First-principles data

We ran PBEsol on L21 TaCo2Al (under biaxial strain of -2.25% in the (001) plane) and found that its volume per atom is 12.5 A^3/atom. We ran LC-ωPBE on Pb5SnS4Se2 (P-3m1) (+1.2% biaxial strain in the (11-20) plane) and found that its volume per atom is 27.1 A^3/atom. When C6 Hf1 Si2 Ti3 (P3m1) (under biaxial strain of +0.75% in the (0001) plane) is calculated with LDA, the volume per atom is 12.3 A^3/atom. We ran PET-MAD-S 1.6+D3(BJ) (machine-learned potential) on Cd1 Hg1 Te4 Zn2 (R3m) and found that its volume per atom is 31.2 A^3/atom. We ran r2SCAN on RhAl6Ge2 (P-62m) and found that its volume per atom is 16.4 A^3/atom. We ran rVV10 on W4SeS3Te4 (Pm) and found that its volume per atom is 22.8 A^3/atom. We ran HISS on Ta7 Zr1 (P4/mmm) and found that its volume per atom is 18.7 A^3/atom. When Bi2 O2 Se1 (I4/mmm) is calculated with r2SCAN, the volume per atom is 18.6 A^3/atom. When it is measured, the volume is 18.49 Å³/atom (diffraction). When Bi1 La2 Sb1 Y2 (Imma) is calculated with PBEsol, the volume per atom is 30.7 A^3/atom. We ran MS1 on VIr (Pm-3m) and found that its volume per atom is 14.0 A^3/atom. Experiment gives VIr (P4/mmm) a volume of 13.79 Å³/atom (diffraction). When Mo1 V6 (R-3) is calculated with BEEF-vdW, the volume per atom is 13.8 A^3/atom. We ran r2SCAN+rVV10 on Au1 In1 Ti1 Zn1 (F-43m) and found that its volume per atom is 17.3 A^3/atom. When Al3 As4 B3 Sb2 (P3m1) (under biaxial strain of -1.5% in the (0001) plane) is calculated with r2SCAN, the volume per atom is 19.5 A^3/atom. When Na1 Se1 Te1 Y1 (I2_12_12_1) (under biaxial strain of +0.8% in the (001) plane) is calculated with PBEsol, the volume per atom is 31.5 A^3/atom. We ran HSE06 on C2 Ta1 Ti1 (R3m) and found that its volume per atom is 10.8 A^3/atom. We ran PBEsol on HfZr3Sb2 (P1) and found that its volume per atom is 21.8 A^3/atom. When Ge2 Ni1 Pd2 Ru1 (P-4m2) (uniaxial strain ∥ [001]: +0.5%) is calculated with SOGGA, the volume per atom is 14.0 A^3/atom. We ran PET-OMat-S (machine-learned potential) on Al1 Mn1 Sn1 (Pnma) (under biaxial strain of +1.6% in the (001) plane) and found that its volume per atom is 16.0 A^3/atom. When Ba3Sc2Cu2O5S2 (I4/mmm) (-1.5% uniaxial strain along [001]) is calculated with r2SCAN+D3(BJ)-ATM, the volume per atom is 16.3 A^3/atom. When Fe1 Mn1 Si8 (Cmmm) is calculated with PBEsol, the volume per atom is 14.1 A^3/atom. When H2 Hf1 Se1 (Pmn2_1) (uniaxial strain ∥ [100]: -1%) is calculated with PET-OMAD-S (machine-learned potential), the volume per atom is 11.5 A^3/atom. We ran PET-OMAD-S+D3(BJ) (machine-learned potential) on As1 Ca1 Cl1 Zn1 (R-3m) and found that its volume per atom is 21.6 A^3/atom. We ran HSE06 on Cr3 Mo1 Nb2 (R-3m) and found that its volume per atom is 14.4 A^3/atom. When Al1 In3 P3 Sb1 (Pmm2) (under biaxial strain of +1% in the (100) plane) is calculated with PET-OMat-S+D3(BJ) (machine-learned potential), the volume per atom is 26.6 A^3/atom.